r2SCAN predicts that Sc₂MnCo₃ [P6₃/mmc] has a bulk modulus of 121 GPa.

r2SCAN gives CdBeSe₂ [Cm] a bulk modulus of 62 GPa.

r²SCAN+rVV10 gives C₄H₆AgN₃O₅ [Pnma] a bulk modulus of 26 GPa.

r2SCAN predicts that Ni₂RhAl₃ [P4/mmm] has a bulk modulus of 189 GPa.

r2SCAN predicts that Nb₅As₄ [I4/m] has a bulk modulus of 116 GPa.

r2SCAN gives Cu2CoGeS4 [I-42m] a bulk modulus of 84 GPa.

r2SCAN predicts that Ba₅(BO₃)₃(CN) [C222₁] has a bulk modulus of 66 GPa.

r2SCAN gives Nb₈Ge [Fmmm] a bulk modulus of 176 GPa.

r2SCAN gives PrRuGe [P4/nmm] a bulk modulus of 84 GPa.

r2SCAN gives Ti₄Ir₃Zn [Fmmm] a bulk modulus of 207 GPa.

r2SCAN predicts that Ti₃Mo₁₃ [Amm2] has a bulk modulus of 239 GPa.

r2SCAN gives Ba₂Sr₆RhPd [Fm3̄m] a bulk modulus of 19 GPa.

r²SCAN+rVV10 gives Bi₄GeS₇ [P3̄m1] a bulk modulus of 38 GPa.

r²SCAN+rVV10 predicts that RbCu2TaTe4 [Ama2] has a bulk modulus of 24 GPa.

r²SCAN+rVV10 predicts that RbK₂Tl₃Cl₆ [C2/m] has a bulk modulus of 22 GPa.

r2SCAN gives Sc₄Zn₂InGa [R3̄m] a bulk modulus of 81 GPa.

r2SCAN gives VSi [P2₁3] a bulk modulus of 189 GPa.

r2SCAN gives omega-phase titanium a bulk modulus of 119 GPa. As measured, Ti (P6/mmm) has a bulk modulus of 107 GPa (equation of state from high pressure-temperature diffraction).

r2SCAN gives YRhGa₅ [P4/mmm] a bulk modulus of 96 GPa.

r²SCAN+U predicts that beta-iron(II) sulfate has a bulk modulus of 76 GPa.

r2SCAN gives Tl2Pt5S6 [P21/c] a bulk modulus of 72 GPa.

r²SCAN+rVV10 predicts that C₇H₅O₂I [P2₁] has a bulk modulus of 14 GPa.

r2SCAN predicts that Hf₂Ni₂Zn₃ [C2/m] has a bulk modulus of 144 GPa.

r²SCAN+U predicts that manganese orthogermanate [Pnma] has a bulk modulus of 121 GPa. As measured, it has a bulk modulus of 123 GPa (olivine, powder, 300 K, high-pressure synchrotron x-ray diffraction).

r2SCAN gives Pt₃Te₂ [C2/c] a bulk modulus of 139 GPa.

r²SCAN+rVV10 predicts that Ag₂SnTe₂S [Cmc2₁] has a bulk modulus of 46 GPa.

r2SCAN gives SrPt₂Ga₅ [Immm] a bulk modulus of 85 GPa.

r2SCAN predicts that Zr₃CoIn [C2/m] has a bulk modulus of 101 GPa.

r2SCAN gives Sc₃InO [Imma] a bulk modulus of 97 GPa.

r2SCAN predicts that La3Pt8In [R3m] has a bulk modulus of 143 GPa.

r2SCAN gives Sc₆AgAl₅ [Cmmm] a bulk modulus of 83 GPa.

r2SCAN gives Ca₂YZn₄Si₄ [Immm] a bulk modulus of 78 GPa.